Q: What does r2SCAN+rVV10 give for the (010) surface of SrS2 (C2/c) (4.5 Å film)?
A: The electron affinity is 3.26 eV.

Task: estimate the SevenNet-l3i5 (machine-learned potential) result for Co2InSn2Pb (Cmmm).
Answer: Hill shear modulus 20.35 GPa, VRH-averaged elastic modulus E 56.63 GPa, largest normal-mode wavenumber at the simulation cell's Brillouin-zone center 189.4 cm-1, mixing energy relative to CoInSn and CoSnPb in the P4/mbm structure 19.75 meV atom⁻¹, Poisson's ratio ν$_H$ in the Hill approximation 0.392 and speed of sound (longitudinal, polycrystalline) 3.446 km/s

Task: estimate the r2SCAN result for tetragonal Cd$_2$HfMg (P4/mmm).
Answer: unit-cell parameter a 4.705 Å, lattice parameter c 3.730 Å, mass per unit volume 8.599 g/cc, mean distance to the closest neighbouring atom 3.002 Å and average distance from Cd to its 14 nearest neighbors 3.199 Å

In the lab, Co2GaMn (Fm-3m) shows an ordered moment of 3 μB (L21, for Mn).
Task: estimate the r2SCAN-L result for Heusler Co$_2$GaMn (Fm$\bar{3}$m).
Answer: density of states N(E) averaged over approximately E$_F$ ± 0.4 eV 0.730 states/eV per atom, near-E$_F$ spin polarization 39.13 % and largest atomic spin magnetic moment 2.802 μ_B

Task: estimate the revTPSS result for the (11$\bar{2}$0) hexagonal lithium borocarbide surface (P6$_3$/mmc) (t$_{film}$ = 5.5 Å).
Answer: valence band maximum below the vacuum level 4.10 eV

Q: What does PBEsol give for tetragonal NbTa$_8$ (I4/mmm)?
A: The θ$_D$^el is 259.4 K.

Task: estimate the AM05 result for tetragonal AgCl$_3$Na$_2$ (I4/mmm).
Answer: c$_{13}$ 16.47 GPa, c$_{33}$ 52.26 GPa, c$_{44}$ 9.70 GPa, Poisson's ratio ν$_H$ in the Hill approximation 0.307, speed of sound (longitudinal, polycrystalline) 3.713 km/s and aggregate shear-wave velocity V$_S$ 1.959 km/s

Q: What does LDA give for monoclinic ISiTe (C2/m)?
A: The E$_f$ is -0.29 eV atom⁻¹.

Q: What does r2SCAN give for iridium on the platinum site (site 2 of 3) in tetragonal Fe$_2$Ni$_3$Pt$_5$ (P4/mmm) (with 20% iridium)?
A: The unit-cell parameter a is 2.705 Å, the lattice parameter c is 18.24 Å, the average bond length at the dopant site (12 nearest neighbors) is 2.624 Å and the relative change in volume per atom is -0.701 %.

Task: estimate the r2SCAN+rVV10 result for Cu substituting for Zn (site 3 of 4) in Cd3Zn4O7 (Cm) (1 in 12).
Answer: net spin magnetic moment per cell 1.08 μ_B and largest atomic spin magnetic moment 0.661 μ_B

Q: What does r2SCAN give for the (001) monoclinic Pd$_2$Pt$_2$Sn surface (C2/m) (t$_{film}$ = 13.3 Å)?
A: The surface energy γ is 1.86 J m-2.

Task: estimate the HSE03 result for monoclinic Mg$_4$S$_2$SeSnTe$_2$ (Pm).
Answer: median optical transition energy 4.421 eV

Task: estimate the HSE06 result for the (10-10) surface of Mg3Ir2CuIn3 (P-62m) (6.6 Å film) (remark: doubtful: it includes the strain energy of another functional's geometry).
Answer: surface energy γ 1.31 J m-2

Q: What does HSE12s give for monoclinic ordered FePd$_2$Se$_{0.5}$S$_{1.5}$ (Cm)?
A: The calculated band gap is 0.00 eV.

Experimentally, ZnTe (F-43m) has an electron mass of 0.12 m_e (weighted average over directions).
Task: estimate the HSE06+D3 result for rhombohedral zinc telluride (R$\bar{3}$m) (remark: doubtful).
Answer: average electron effective mass 0.18 mₑ

Task: estimate the PBEsol result for the (11$\bar{2}$0) rhombohedral AlS$_2$Sn surface (R$\bar{3}$m) (t$_{film}$ = 3.5 Å).
Answer: surface energy γ 0.34 J m-2

When undoped AgGaS2 (I-42d) is measured, the band gap is 2.73 eV.
Q: What does HSE06 give for antimony on the gallium site in tetragonal silver thiogallate (1 out of 8)?
A: The calculated largest E$_g$ near the Fermi energy is 1.695 eV and the calculated energy gap between occupied and unoccupied states is 1.695 eV.

Q: What does HSE06 give for the (110) surface of HfTiNbSn (P4mm) (7.4 Å film)?
A: The density of states N(E) averaged over approximately E$_F$ ± 0.2 eV is 0.687 states/eV per atom.

Q: What does HSE06 give for orthorhombic InSr$_3$Zn (Cmcm)?
A: The density of states N(E) averaged over approximately E$_F$ ± 0.2 eV is 0.522 states/eV per atom.

Task: estimate the HISS result for Fe2CoPtNi2 (P4mm).
Answer: density of states N(E) averaged over approximately E$_F$ ± 0.2 eV 0.363 states/eV per atom, near-E$_F$ spin polarization -44.09 % and largest atomic spin magnetic moment 3.371 μ_B

Q: What does vdW-DF-cx give for the (110) tetragonal ordered Zr$_{0.8}$Ti$_{0.2}$Zn surface (P4/mmm) (t$_{film}$ = 9.2 Å)?
A: The calculated band gap is 0.00 eV.

Q: What does HSE06 give for bismuth on the cadmium site in rhombohedral Cd$_2$HgO$_3$ (R$\bar{3}$m) (1 out of 8) (remark: doubtful: it includes the strain energy of another functional's geometry)?
A: The substitutional energy is 0.73 eV.

Task: estimate the HSE06 result for the (101) tetragonal FeRhTi$_4$ surface (P4/mmm) (t$_{film}$ = 11.4 Å).
Answer: calculated band gap 0.00 eV

Task: estimate the PBEsol result for Hf2NbCN2 (I4mm).
Answer: density of states N(E) averaged over approximately E$_F$ ± 0.2 eV 0.291 states/eV per atom